First-principles data

We ran PBEsol on PuIn2 [Cmmm] (+1.5% biaxial strain in the (100) plane) (remark: not the ground state) and found that its volume is 23.9 Å³/atom.
We ran r2SCAN on trigonal Cd3Be5S4Se4 [P3m1] (P = 8 GPa) and found that its volume is 17.8 Å³/atom.
When hexagonal SrAuBi [P6_3/mmc] is calculated with LDA, the volume is 27.9 Å³/atom. Experiment gives it a volume of 28.80 Å³/atom (diffraction).
We ran PBEsol on tetragonal BaMgCu [P4/nmm] and found that its volume is 28.3 Å³/atom.
When monoclinic LiAsO2 [P2_1/m] is calculated with PBEsol+D3(BJ) (remark: doubtful: it relaxed to a cell whose proportions differ from the given one's by over 8%), the volume is 12.1 Å³/atom.
When orthorhombic CF4 [Cmc2_1] is calculated with rev-vdW-DF2, the volume is 12.8 Å³/atom. As measured, CF4 (C2/c) has a volume of 13.32 Å³/atom (diffraction).
When hexagonal WS2 [P-6m2] (P = 3 GPa) is calculated with GFN1-xTB (tight binding) (remark: doubtful: it relaxed to a cell whose proportions differ from the given one's by over 8%), the volume is 17.5 Å³/atom. In experiments on WS2 (R3m) at ambient pressure, the volume is 17.74 Å³/atom (diffraction).
When tetragonal Ca2MgHgSb4 [I-4m2] is calculated with PBEsol, the volume is 26.2 Å³/atom.
We ran HSE06+D3 on triclinic C18H22Al2O4Se2 [P-1] and found that its volume is 11.1 Å³/atom. Experiment gives C18H22Al2O4Se2 (P-1) a volume of 11.39 Å³/atom (163 K, diffraction).
We ran PBEsol on hexagonal YAgO2 [P6_3/mmc] and found that its volume is 16.1 Å³/atom.
We ran BEEF-vdW on rhombohedral V4Cr [R-3m] (uniaxially strained by -2% along [0001]) and found that its volume is 13.0 Å³/atom.
When Y5HfN6 [C2/m] (at 15 GPa) is calculated with HSE06, the volume is 13.0 Å³/atom.